DFT results

* BaAg₂SnS₂Se₂ (No. 5): vdW-DF-C09 electron effective mass 0.24 m_e
* IrB(010) slab (No. 62), 5.7 Å thick film: HSE06 hybrid DFT calculated band gap 0.00 eV
* Ti₂Rh₃Cu(101̄0) slab (No. 164), 11.1 Å thick film: DFT (PBEsol) work function 4.18 eV
* Au₅Cu₄Ga₂(100) slab (No. 12), 8.5 Å thick film: r2SCAN+D4+SOC calculated band gap 0.00 eV
* BaZnAl₃ (No. 107): HSE03 density of states within about 0.4 eV of the Fermi level 0.298 states/eV per atom
* rutile-type SiO₂, Se incorporated on the Si sublattice, substituted fraction x = 1/8: HSE03 calculated widest gap near the Fermi level 3.973 eV, calculated gap between filled and empty levels 3.973 eV [measured: undoped SiO2 (P42/mnm): optical gap 8.75 eV (single crystal, 290 K, optical absorption threshold)]
* Mg₅In₄Al (No. 123): MS-PBEl density of states within about 0.2 eV of the Fermi level 0.364 states/eV per atom
* Mg4Se3O (Pm-3m): r2SCAN meta-GGA median energy of the optical transitions 6.886 eV
* Au3Cu (I4/mmm): MACE-MPA-0 (machine-learned potential) volume 16.7 Å³/atom [measured: Au3Cu (Pm-3m): volume 15.76 Å³/atom (diffraction)]
* Mg₄Pt₂PdAg (No. 166): vdW-DF2 density of states within about 0.2 eV of the Fermi level 0.330 states/eV per atom
* SrAuSn (Cmcm): DFT (PBEsol) calculated band gap 0.00 eV
* Au2Sn2Sb (Cmc21), (010) surface, 18.8 Å film: HSE06 hybrid DFT density of states within about 0.2 eV of the Fermi level 0.375 states/eV per atom
* CoV (Pm-3m), (110) surface, 12.1 Å film: rev-vdW-DF2 work function 4.89 eV
* B2 CoFe (No. 221): r2SCAN meta-GGA density of states within about 0.4 eV of the Fermi level 0.411 states/eV per atom, spin polarisation near the Fermi level -35.82 %, largest spin moment on one atom 3.098 μB [measured: ordered moment 2.9 μB (for Fe)]
* BZrN₂Cl(100) slab (No. 119), 7.8 Å thick film: DFT-LDA (remark: doubtful: it includes the strain energy of another functional's geometry) surface energy 0.86 J/m2
* Ba₂Au₄Ga₃Sb (No. 115), Sn incorporated on the Sb sublattice, substituted fraction x = 1/4: N12 density of states within about 0.4 eV of the Fermi level 0.502 states/eV per atom
* TiIrPdCu(110) slab (No. 216), 4.3 Å thick film: r2SCAN meta-GGA (remark: doubtful: the cells may differ in a second way, such as a distortion that only some of them made, so their differences needn't come from the stated change) work function 4.57 eV
* Zr₃AlCN (No. 164), Ta incorporated on the Zr sublattice (next to 3 C), substituted fraction x = 1/18: r2SCAN meta-GGA lattice constant a 3.280 Å, lattice constant c 19.67 Å, mean distance from the doped site to its 3 nearest neighbours 2.138 Å, change in volume per atom -1.220 %
* Nb₂Si (No. 140): r2SCAN meta-GGA formation energy -0.63 eV/atom
* rock-salt ZrN(001) slab, 6.8 Å thick film: r2SCAN meta-GGA density of states within about 0.2 eV of the Fermi level 0.318 states/eV per atom
* Ti₃SnC(100) slab (No. 127), 8.9 Å thick film: HSE06 hybrid DFT work function 2.86 eV
* YPd₇ (No. 225), neutral interstitial H atom, 32-atom cell, Pd-rich growth conditions: r2SCAN meta-GGA formation energy -0.29 eV
* MnPtCuAl (F-43m): r2SCAN meta-GGA formation energy -0.61 eV/atom
* Pd₃Bi(100) slab (No. 51), 21.1 Å thick film: MACE-MPA-0 (machine-learned potential) surface energy 0.90 J/m2